Computed values

formula	symmetry	theory	result	measured
WTeBr₄	I4	HSE06 with spin-orbit coupling	fraction of the CBM spin texture along a single axis (HSE06) 50 %; spin splitting at the bottom of the conduction band with the HSE06 hybrid functional 181 meV; HSE06 band-gap energy (SOC included) 1.56 eV; valence-band-edge spin splitting calculated with HSE06 29 meV; HSE06 k-linear spin-splitting coefficient at the CBM 0.54 eV Å; overall proportion of CBM spin polarization along one axis from HSE06 50 %	-
LaBiGeO₅	Cc	HSE06 with spin-orbit coupling	fraction of the CBM spin texture along a single axis (HSE06) 64 %; spin splitting at the bottom of the conduction band with the HSE06 hybrid functional 64 meV; HSE06 band-gap energy (SOC included) 3.22 eV; fraction of the valence-band-edge spin texture along a single axis (HSE06) 57 %; valence-band-edge spin splitting calculated with HSE06 10 meV; α_R (CBM, HSE06) 0.80 eV Å	-
K₃Pb₃BiO₆	R3	HSE06 with spin-orbit coupling	fraction of the CBM spin texture along a single axis (HSE06) 44 %; spin splitting at the bottom of the conduction band with the HSE06 hybrid functional 110 meV; HSE06 band-gap energy (SOC included) 2.02 eV; fraction of the valence-band-edge spin texture along a single axis (HSE06) 63 %; valence-band-edge spin splitting calculated with HSE06 3 meV; α_R (CBM, HSE06) 0.99 eV Å	-
CdSb₂Po₂Br₄	P3m1	HSE06 with spin-orbit coupling	fraction of the CBM spin texture along a single axis (HSE06) 50 %; spin splitting at the bottom of the conduction band with the HSE06 hybrid functional 7 meV; HSE06 band-gap energy (SOC included) 0.40 eV; fraction of the valence-band-edge spin texture along a single axis (HSE06) 50 %; valence-band-edge spin splitting calculated with HSE06 136 meV; α_R (CBM, HSE06) 0.48 eV Å	-
Ba₃HgTe₂F₄	I-4m2	HSE06 with spin-orbit coupling	fraction of the CBM spin texture along a single axis (HSE06) 50 %; spin splitting at the bottom of the conduction band with the HSE06 hybrid functional 10 meV; HSE06 band-gap energy (SOC included) 1.84 eV; valence-band-edge spin splitting calculated with HSE06 5 meV; α_R (CBM, HSE06) 0.39 eV Å; Rashba parameter at the valence band maximum (HSE06) 0.23 eV Å	-
PbTeI₆	R3	HSE06 with spin-orbit coupling	fraction of the CBM spin texture along a single axis (HSE06) 73 %; spin splitting at the bottom of the conduction band with the HSE06 hybrid functional 34 meV; HSE06 band-gap energy (SOC included) 1.65 eV; valence-band-edge spin splitting calculated with HSE06 119 meV; α_R (CBM, HSE06) 0.18 eV Å; overall proportion of CBM spin polarization along one axis from HSE06 40 %	-
Rb₃NaPb₄O₆	R3	HSE06 with spin-orbit coupling	fraction of the CBM spin texture along a single axis (HSE06) 58 %; spin splitting at the bottom of the conduction band with the HSE06 hybrid functional 76 meV; HSE06 band-gap energy (SOC included) 1.87 eV; valence-band-edge spin splitting calculated with HSE06 0.000 meV; α_R (CBM, HSE06) 0.90 eV Å; Rashba parameter at the valence band maximum (HSE06) 0.02 eV Å	-
HgIn2Se4	I-4	HSE06 with spin-orbit coupling	fraction of the CBM spin texture along a single axis (HSE06) 50 %; spin splitting at the bottom of the conduction band with the HSE06 hybrid functional 0.000 meV; HSE06 band-gap energy (SOC included) 1.36 eV; valence-band-edge spin splitting calculated with HSE06 0.000 meV; spin-orbit split-off energy Δ_SO (HSE06) 0.425 eV; α_R (CBM, HSE06) 0.06 eV Å	band gap 1.58 eV (experimental column of Table 2)
AgHg₂GaTe₄	Cm	HSE06 with spin-orbit coupling	fraction of the CBM spin texture along a single axis (HSE06) 60 %; spin splitting at the bottom of the conduction band with the HSE06 hybrid functional 3 meV; α_R (CBM, HSE06) 0.76 eV Å; overall proportion of CBM spin polarization along one axis from HSE06 60 %	-
HC(NH2)2SnBr3	Amm2	HSE06 with spin-orbit coupling	fraction of the CBM spin texture along a single axis (HSE06) 99 %; spin splitting at the bottom of the conduction band with the HSE06 hybrid functional 75 meV; conduction-band split-off energy (HSE06) 0.496 eV; HSE06 band-gap energy (SOC included) 1.01 eV; fraction of the valence-band-edge spin texture along a single axis (HSE06) 64 %; valence-band-edge spin splitting calculated with HSE06 19 meV	-
Hg2TeO3	Pma2	HSE06 with spin-orbit coupling	fraction of the CBM spin texture along a single axis (HSE06) 97 %; spin splitting at the bottom of the conduction band with the HSE06 hybrid functional 23 meV; HSE06 band-gap energy (SOC included) 2.94 eV; valence-band-edge spin splitting calculated with HSE06 0.000 meV; α_R (CBM, HSE06) 0.33 eV Å; Rashba parameter at the valence band maximum (HSE06) 0.03 eV Å	-
Bi₂BrF₅	Pm	HSE06 with spin-orbit coupling	fraction of the CBM spin texture along a single axis (HSE06) 97 %; spin splitting at the bottom of the conduction band with the HSE06 hybrid functional 111 meV; HSE06 band-gap energy (SOC included) 3.85 eV; valence-band-edge spin splitting calculated with HSE06 226 meV; α_R (CBM, HSE06) 0.74 eV Å; overall proportion of CBM spin polarization along one axis from HSE06 79 %	-